DFT results

CuCl in Fm-3m by GW (G0W0 from PBE) → calculated lowest direct bandgap 2.605 eV; vs observed: CuCl (F-43m): band gap = 3.4 eV (direct)
monoclinic GaGe11 in Cm by PET-MAD-S 1.6 (machine-learned potential) (remark: doubtful: it relaxed to a cell whose proportions differ from the given one's by over 8%) → heat of formation 0.34 eV atom⁻¹
rhombohedral SrTiO3 (strontium titanate) in R3m by MACE-MPA-0 (machine-learned potential) → volume per atom 12.4 Å3/atom; vs observed: SrTiO3 (Pm-3m): volume = 11.91 Å³/atom (diffraction)
cubic LiAgGa2 in Fm-3m by MACE-MPA-0 (machine-learned potential) (remark: without LO-TO splitting) → maximum zone-center phonon frequency (no LO-TO splitting) 279 cm-1
rhombohedral Cd2SSe in R3m by DFT-PBE → wavenumber of the lowest-lying optical phonon at the Brillouin zone centre (negative if imaginary) 38.28 cm-1
trigonal Hf3Nb3Al2C4 in P-3m1, uniaxially strained by +0.75% along [0001] by DFT-PBE → unit-cell parameter a 3.209 angstrom, c lattice constant 19.52 angstrom, ρ_calc 8.740 g/cm3, mean NN distance 2.339 angstrom, shortest Nb–neighbor distance in the first coordination shell 2.188 angstrom, first-shell Nb bond distance (max.) 2.274 angstrom
monoclinic Ge5SiN8 in Pm, +1% equibiaxial strain in (100) by DFT-PBEsol → conduction-band effective mass 0.28 mₑ
orthorhombic TaNbN2 in Pmm2, +3% equibiaxial strain in (001) by DFT-PBE → average DOS within approximately ±0.2 eV of the Fermi level 0.047 states/eV per atom, total energy per atom referenced to zero strain 42.48 meV/atom, average of the two in-plane principal stresses (tension taken as positive) 19.67 GPa
trigonal SnSiC2 in P3m1, -0.75% equibiaxial strain in (0001) by DFT-PBE → calculated band gap 1.63 eV
monoclinic Cs3BrI2 in C2/m by DFT-PBEsol → unit-cell parameter a 18.80 angstrom, lattice parameter b 6.261 angstrom, c lattice constant 10.86 angstrom, ρ_calc 4.662 g/cm3, mean NN distance 3.773 angstrom, β (conventional cell) 125.2 degrees
monoclinic MnCo2Pd5 in Pm by MACE-MPA-0 (machine-learned potential) (remark: without LO-TO splitting) → maximum zone-center phonon frequency (no LO-TO splitting) 233 cm-1
zinc blende gallium bismuthide by DFT-PBEsol → average DOS within approximately ±0.2 eV of the Fermi level 0.098 states/eV per atom